DFT results

[r2SCAN] trigonal F6Ni2Sr (P-31m, No. 162), Pt-for-Ni substitution, on 1 of 6 sublattice sites: net spin moment of the cell = 8 μB, largest spin moment on one atom = 1.758 μB
[SCAN+rVV10] monoclinic Ag3PS2Te2 (Pc, No. 7) (remark: doubtful: it includes the strain energy of another functional's geometry): energy of mixing from Ag3PS4 and Ag3PTe4 in the Pmn21 structure = 22.37 meV/atom
[PBEsol+DMFT] monoclinic BaFeN3 (C2/m, No. 12): largest lasting moment of a d shell in the paramagnet = 0.759 μB, largest instantaneous moment of a d shell = 1.970 μB, mass enhancement of the quasiparticles = 1.903
[PBEsol+SOC] rhombohedral O3TiY (R3c, No. 161): magnetic moment = 0.2 μB/atom [measured: O3TiY (Pnma): saturation moment per atom = 0.166 μB (single crystal)]